First-principles data

* quartz (silicon dioxide) in P3₂21, #154, +3% strain applied along the [11̄00] axis: HSE06 hybrid DFT calculated electronic band gap 7.39 eV; vs measured: unstrained SiO2 (P3121): band gap 8.6 eV (XPS valence edge plus core-level electron energy loss onset)
* In₅PAs₄ in I4̄, #82, -2% strain applied along the [100] axis: PBE+D3(BJ) calculated electronic band gap 0.00 eV
* MoW₃S₄Se₄ in Pmm2, #25: HSE06@PBE calculated electronic band gap 1.29 eV
* α-Cs3Sb2Cl9 in P321, at 6 GPa: HSE06@PBE calculated electronic band gap 2.40 eV; vs measured: Cs3Sb2Cl9 (P321) at ambient pressure: optical gap 2.86 eV (single crystal, 295 K, UV-vis absorption edge)
* InLiCs₂Cl₆ in P4/mmm, #123, +3.6% strain along the [110] axis, no transverse cell relaxation: HSE06@PBE calculated electronic band gap 2.32 eV
* WS2 in P63/mmc: GW (G0W0@PBE) calculated electronic band gap 1.38 eV; vs measured: band gap 1.4 eV (bulk, indirect)
* AlFeBi₂O₆ in R3, #146: SCAN calculated electronic band gap 1.70 eV
* VCuKN₂ in P4̄m2, #115, (001) biaxial strain, ε = -0.5%: DFT-LDA calculated electronic band gap 0.00 eV
* AlGaN₂ in R3m, #160: GW (G0W0@PBEsol) calculated electronic band gap 4.10 eV
* BAl₃Sb₄ in Pmm2, #25, at 1.5 GPa: r2SCAN meta-GGA calculated electronic band gap 0.00 eV
* zirconium titanate in P4̄m2, #115, at 4 GPa: DFT (PBE) calculated electronic band gap 2.38 eV; vs measured: ZrTiO4 (alloy, Pbcn) at ambient pressure: band gap 3.65 eV (diffuse reflectance at room temperature)
* Fe₄SrKAs₄ in C2/m, #12: rSCAN calculated electronic band gap 0.00 eV
* ZrCe₂O₆ in P3̄m1, #164, (0001) biaxial strain, ε = +1.6%: HSE06 hybrid DFT calculated electronic band gap 3.27 eV
* 2H-WSSe in P6₃mc, #186, +3% [11̄00]/[112̄0] shear strain: HSE06@PBE calculated electronic band gap 1.22 eV; vs measured: WSSe (P3m1): optical gap 1.84 eV (film, 1 layer, photoluminescence band centre)
* WMo3Se8 in P-6m2, +1.5% biaxial strain in the (0001) plane: rev-vdW-DF2 calculated electronic band gap 0.77 eV
* Ni₂AuPtSi₂ in P3m1, #156: revPBE calculated electronic band gap 0.00 eV
* SnGe₃O₈ in Cmmm, #65: HSE06@PBE calculated electronic band gap 3.00 eV
* Ti₂ZrSr₃O₉ in P4/mmm, #123: DFT (PBEsol) calculated electronic band gap 1.80 eV
* Al₂LuLaO₆ in I4̄2m, #121, (001) biaxial strain, ε = +2%: r2SCAN meta-GGA calculated electronic band gap 4.54 eV
* rock-salt scandium mononitride in Fm3̄m, #225, under biaxial strain of +3.6% in the (001) plane, other dimensions fixed: r2SCANh calculated electronic band gap 0.96 eV; vs measured: unstrained ScN (Fm-3m): band gap 0.9 eV
* LiAg in R-3m: vdW-DF-cx calculated electronic band gap 0.00 eV
* PdPt₃Si₄ in Pm, #6, +0.75% strain applied along the [100] axis: DFT (PBEsol) calculated electronic band gap 0.00 eV
* La₂OSe₂, 2D slab: optB88-vdW calculated electronic band gap 0.20 eV
* ScAuF₄ in Cmmm, #65: B3LYP calculated electronic band gap 2.87 eV
* chalcopyrite AgAlSe2 in I-42d, -4.5% biaxial strain in the (100) plane, other dimensions held: PBE+D3(BJ) calculated electronic band gap 1.37 eV; vs measured: unstrained AgAlSe2 (I-42d): band gap 2.55 eV
* CsKGe2Cl6 in P4/mmm, at 3 GPa: DFT (PBE) (remark: doubtful: so small a gap may close between the k-points) calculated electronic band gap 0.08 eV
* SnSi₂O₆ in C2, #5, +2% strain applied along the [001] axis: rSCAN calculated electronic band gap 4.01 eV
* indium(II) selenide, 2D slab: AM05 calculated electronic band gap 1.54 eV
* Al₃PAs₂ in Imm2, #44: DFT (PBEsol) calculated electronic band gap 1.32 eV
* SrBa₂SO₆ in Fm3̄m, #225: DFT (PBEsol) (remark: doubtful) calculated electronic band gap 3.59 eV
* H₂ZrTeO₆ in R3̄, #148: GLLB-SC calculated electronic band gap 5.20 eV
* HfN in P63/mmc, on the lattice of NbN: DFT (PBEsol) calculated electronic band gap 0.00 eV; vs measured: unstrained HfN (Fm-3m): band gap 0 eV (a metal, no gap)